{"formula": "ordered Ba0.5Sr0.5MgGe", "sg": "P4mm", "xc": "HSE06", "calculated E_gap [eV]": 0.00}
{"formula": "molybdenum diboride", "sg": "I4_1/amd", "xc": "LAK", "density of electronic states g(E) within roughly 0.2 eV on either side of the Fermi level [states/eV per atom]": 0.420}
{"formula": "FePtCo", "sg": "Imm2", "xc": "LDA", "density of electronic states g(E) within roughly 0.2 eV on either side of the Fermi level [states/eV per atom]": 1.245, "mean Fermi speed [10⁵ m/s]": 2.610, "DOS spin polarization near E_F [%]": -47.78, "largest atomic spin magnetic moment [μB]": 2.603}
{"formula": "rhombohedral BFO", "sg": "R3c", "case": "(10-10) biaxial strain, ε = +1%", "xc": "r2SCAN", "magnetization M [μ_B/atom]": 0.00, "experiment": "BiFeO3 (perovskite): saturation moment per atom 0.01 μB (in a saturating field, 5 K, weak ferromagnetism of canted antiferromagnet, epitaxial film, SQUID magnetometry)"}
{"formula": "Cs2NaAlBr6", "sg": "Fm-3m", "xc": "PET-MAD-S 1.6 (machine-learned potential)", "polycrystalline shear modulus in the Voigt-Reuss-Hill approximation [GPa]": 11.62, "E_Hill [GPa]": 28.99, "C11 [GPa]": 34.88, "C12 [GPa]": 11.27, "C44 [GPa]": 11.50, "highest Gamma-point phonon wavenumber of the calculated cell [1/cm]": 266.1}
{"formula": "AuAgSrBaO4", "sg": "P-1", "xc": "r2SCAN+D4", "ΔH_f [eV/atom]": -1.63}
{"formula": "Cu2TlKBr4", "sg": "I222", "xc": "HSE06", "cell volume per atom [Å³/atom]": 32.7}
{"formula": "Cs2GeP2", "sg": "Ibam", "case": "-3.6% biaxial strain in the (100) plane", "xc": "HSE06", "remark": "without LO-TO splitting", "highest-frequency Γ mode without LO–TO splitting [1/cm]": 382}
{"formula": "NbTaZrSi6", "sg": "P2", "xc": "SCAN+rVV10", "density of electronic states g(E) within roughly 0.2 eV on either side of the Fermi level [states/eV per atom]": 0.211}
{"formula": "ordered In1.5Al0.5Te3", "sg": "R3", "xc": "PBEsol+D3", "ΔH_f [eV/atom]": -0.24}
{"formula": "potassium hexafluoroiodate(V)", "sg": "R-3", "xc": "PBEsol", "B_0 [GPa]": 12}
{"formula": "dimagnesium silicate", "sg": "Cmc2_1", "case": "at p = 15 GPa", "xc": "PET-MAD-S 1.6 (machine-learned potential)", "cell volume per atom [Å³/atom]": 8.1, "experiment": "Mg2SiO4 (Pnma) at ambient pressure: volume 10.37 Å³/atom (298 K, diffraction)"}
{"formula": "ordered ZnPSe2.5S0.5", "sg": "P1", "xc": "rVV10", "B_0 [GPa]": 32}
{"formula": "ordered K0.5Li0.5BeAs", "sg": "P-3m1", "xc": "PBEsol", "lowest zone-centre optic mode frequency (negative when imaginary) [1/cm]": 80.91, "mean high-frequency relative permittivity": 8.568, "static refractive index n(0) averaged over directions": 2.927}
{"formula": "Sr2Nb2Se7", "sg": "Cmc21", "xc": "LDA", "remark": "doubtful: it includes the strain energy of another functional's geometry", "ΔH_f [eV/atom]": -1.05}
{"formula": "ZrPtSi", "sg": "Pnma", "xc": "LDA", "remark": "doubtful: it includes the strain energy of another functional's geometry", "ΔH_f [eV/atom]": -1.25}
{"formula": "Pt3Ni3Ge2Si", "sg": "P-62m", "xc": "r2SCAN", "phonon resistivity ρ_ph perpendicular to c at T = 300 K [μΩ·cm]": 25.13, "c-axis ρ_e-ph at 300 K [μΩ·cm]": 20.80, "λ": 0.298, "electron mean free path (EMFP) at 300 K [nm]": 8.693}
{"formula": "Zn4Pt2Rh", "sg": "I4/mmm", "xc": "r2SCAN", "cell volume per atom [Å³/atom]": 15.2}
{"formula": "Ga4ScLa", "sg": "P6/mmm", "xc": "HSE06", "ΔH_f [eV/atom]": -0.68}
{"formula": "copper trifluoride", "sg": "P6_322", "case": "(10-10) biaxial strain, ε = -1%", "xc": "BLYP+D3(BJ)", "lowest zone-centre optic mode frequency (negative when imaginary) [1/cm]": 155.0}
{"formula": "Na2MgCl4", "sg": "Cmmm", "xc": "WC", "cell volume per atom [Å³/atom]": 24.3}
{"formula": "PtPdLa2", "sg": "Amm2", "case": "same cell size and shape as La2PdCu", "xc": "r2SCAN", "λ": 0.441, "electron mean free path (EMFP) at 300 K [nm]": 6.018}
{"formula": "PbBaSSe", "sg": "R3m", "xc": "MN12-SX", "calculated E_gap [eV]": 2.52}
{"formula": "Sc3LaS4", "sg": "Pm-3m", "case": "(001) biaxial strain, ε = +1.5%", "xc": "r2SCAN", "cell volume per atom [Å³/atom]": 20.7}